| compound | symmetry | system | functional | remark | result | measured |
|---|---|---|---|---|---|---|
| Nb2MnTe4 | C2/m | spins 120° spiral | HSE | - | largest on-site spin moment 4.259 μ_B; energy relative to the ferromagnetically initialized state -1.158 meV per Mn atom | - |
| CrAsSe | Pca21 | spins parallel | HLE17 | - | largest on-site spin moment 3.428 μ_B | - |
| CuPtF6 | #2 | - | HISS | - | largest on-site spin moment 0.882 μ_B | - |
| Na2HgMnCl6 | #146 | FM ordering | v2-sregTM | - | largest on-site spin moment 4.443 μ_B | - |
| Li2ReCl6 | P-31m | - | HSE | not the ground state | largest on-site spin moment 2.142 μ_B | - |
| Ag2CrS2F | #164 | up-up-down-down spin configuration | GGA-PBEsol | - | largest on-site spin moment 2.779 μ_B; magnetic energy difference ΔE vs. the FM-start calculation 19.49 meV per Cr atom | - |
| NiAlCl6 | #12 | (100) plane strained biaxially by +4.5% | HSEsol | - | largest on-site spin moment 1.017 μ_B | - |
| Cs2CuTlF6 | #225 | - | r²SCAN | - | largest on-site spin moment 1.093 μ_B | - |
| MnBr2 | C2/m | - | MS1 | - | largest on-site spin moment 4.523 μ_B | MnBr2 (CdI2 type, P-3m1): ordered moment 5 μB (for Mn) |
| Mn3FeGe2F12 | #5 | - | LDA+U | - | largest on-site spin moment 4.667 μ_B | - |
| CdMnSSe | #25 | AFM, alternating (010) planes | SCAN+rVV10 | - | largest on-site spin moment 4.300 μ_B | - |
| CsMnFeCl6 | P312 | - | HSE | not the ground state | largest on-site spin moment 4.627 μ_B | - |
| C6H23N3NiO7Se | P-1 | - | r2SCAN+rVV10 | - | largest on-site spin moment 1.641 μ_B | - |
| CdNiO2 | #47 | - | HSE | - | largest on-site spin moment 1.742 μ_B | - |
| monoclinic FeNbO4 | P2/c | +2% biaxial strain in the (001) plane | r²SCAN | - | largest on-site spin moment 4.127 μ_B; strain energy E_s 7.870 meV per atom; average in-plane stress (tensile positive) 5.913 GPa | - |
| PbMoF6 | #149 | - | LDA | - | largest on-site spin moment 1.625 μ_B | - |
| A15 V3Ga | - | AFM, alternating (111) planes | LDA | doubtful | largest on-site spin moment 0.000 μ_B | - |
| CrGa | #227 | - | HISS | - | largest on-site spin moment 4.094 μ_B | - |
| MnSbS2Br | C2/m | -3% biaxial strain in the (001) plane, other dimensions held | r2SCAN+rVV10 | - | largest on-site spin moment 4.453 μ_B | - |
| Ag2FeCuBi2O8 | P-4 | - | GGA-PBEsol | - | largest on-site spin moment 2.475 μ_B | - |
| FeVSb2O8F2 | #2 | cell parameters taken from FeVP2O8F2 | HSE | - | largest on-site spin moment 2.763 μ_B | - |
| RuTiTaO6 | #102 | (001) biaxial strain, ε_∥ = -1.5%, ε_⊥ = 0 | r²SCAN | - | largest on-site spin moment 0.814 μ_B; strain energy E_s 9.430 meV per atom; average in-plane stress (tensile positive) -8.825 GPa | - |
| Cr3Rh13 | #38 | under 16 GPa | BLYP | doubtful | largest on-site spin moment 0.833 μ_B | - |
| La2VNiO6 | #148 | (0001) plane strained biaxially by +1% | MS-B86bl | not the ground state | largest on-site spin moment 1.607 μ_B | - |
| CuGeF4 | #15 | - | PBEsol+U | - | largest on-site spin moment 0.772 μ_B | - |
| SrCu3Ge4O12 | #204 | (001) plane strained biaxially by +2% | MGGAC | - | largest on-site spin moment 0.721 μ_B | - |
| Pb2Cu2Cr2TeS5 | #6 | - | HSE | - | largest on-site spin moment 3.127 μ_B | - |
| Ag2CoGeSe4 | Pmn21 | - | HISS | not the ground state | largest on-site spin moment 2.656 μ_B | - |
| GdSiO | #166 | - | HSE | - | largest on-site spin moment 6.849 μ_B | - |
| NaUO3 | #221 | - | PBEsol+SOC | - | largest on-site spin moment 0.824 μ_B; max. abs. orbital moment on a single atom 0.878 μ_B | NaUO3 (Pnma): ordered moment 0.2 μB (for U, roughly, at a low temperature, by neutron diffraction, on a powder) |
| TiMoTaO6 | #163 | - | HSE | - | largest on-site spin moment 2.509 μ_B | - |
| VClBr3 | #31 | under 0.5 GPa | HSE06+D3(BJ) | - | largest on-site spin moment 1.052 μ_B | - |